Computed values

SevenNet-0 (machine-learned potential) run on Ir3Cr (space group P63/mmc, hexagonal) finished: atomic volume = 13.9 Å³/atom
optB86b-vdW run on n = 3 Ruddlesden–Popper Ti3Sr4O10 finished: calculated largest spacing between adjacent energy levels near the Fermi level = 1.826 eV, calculated E_LUMO − E_HOMO = 1.826 eV [experiment: Ti3Sr4O10 (I4/mmm): band gap = 3.39 eV (film, 49.3 nm, in the basal plane, ellipsometry and reflectivity)]
PET-OMat-S (machine-learned potential) run on SrCsCO3F (space group Amm2, orthorhombic), Na_Sr, 1 in 4 finished: substitution energy = 4.36 eV
r2SCAN meta-GGA run on Zn9Mg2Sr (space group C2/m, monoclinic), neutral V_Zn (site 2 of 3), 36-atom cell finished: mean outward NN displacement Δr around the defect = -0.027 Å, maximum host-atom displacement = 0.194 Å
HSE06 hybrid DFT run on MnBaAs2O8 (space group C2/m, monoclinic), neutral V_O (site 1 of 3), 36-atom cell (remark: not the ground state) finished: mean outward NN displacement Δr around the defect = -0.024 Å, maximum host-atom displacement = 0.316 Å
HSE06 hybrid DFT run on Ga4PdPt3Ba2 (space group C222, orthorhombic), neutral Pd_Ga (site 1 of 3), 30-atom cell finished: average DOS within approximately ±0.4 eV of the Fermi level = 0.413 states/eV per atom
PET-OMat-S (machine-learned potential) run on CrFeSb4 (space group P2/m), (110) surface, 8.3 Å film finished: surface energy per unit area = 0.64 J/m2
r²SCAN+SOC run on Rh5Ta4Mg (101) (space group P4/mmm, tetragonal), 11.4 Å film finished: average DOS within approximately ±0.2 eV of the Fermi level = 0.696 states/eV per atom